Computed values

Task: estimate the DFT-HSE06 result for Sc3CrO6 [R-3].
Answer: volume 11 Å³/atom

As measured, AgCd2GaS4 (Pmn21) has a band gap of 2.28 eV (single crystal, 297 K, optical absorption edge).
Q: What does LC-ωPBE give for AgCd2GaS4 [Pmn21] (on the r2SCAN structure)?
A: The calculated least direct gap is 7.10 eV.

Experimentally, OsSi (P213) has a band gap of 0.34 eV (cubic FeSi type, 300 K).
Q: What does TASK give for B20 osmium monosilicide (geometry: r2SCAN)?
A: The calculated band gap is 0.7 eV.

In experiments on W (Im-3m), a = 3.15 Å (bcc, 298 K).
Q: What does DFT-PBEsol give for body-centered cubic wolfram?
A: The lattice constant a is 3.154 Å.

In the lab, TlAsSe2 (P21/c) shows a volume of 27.29 Å³/atom (293 K, diffraction).
Q: What does r2SCAN+rVV10 give for TlAsSe2 [P21/c, no. 14]?
A: The volume is 27 Å³/atom.

Measurements on USi3 (Pm-3m) find a volume of 16.36 Å³/atom (diffraction).
Task: estimate the SCAN result for USi3 [Pm-3m].
Answer: volume 16 Å³/atom

In experiments on Ru (P63/mmc), the C33 is 640.5 GPa (hexagonal, single crystal, 293 K, ultrasonic), the C44 is 181 GPa (hcp, 300 K) and the C66 is 187.5 GPa (hcp, 300 K).
Q: What does OFR2 give for hexagonal close-packed elemental ruthenium?
A: The elastic constant C33 is 697 GPa, the elastic constant C44 is 199 GPa and the elastic constant C66 is 206 GPa.

As measured, AgAsSe2 (R-3m) has a volume of 22.54 Å³/atom (diffraction).
Q: What does revTPSS give for AgAsSe$_2$ [R-3m, #166]?
A: The volume is 21 Å³/atom.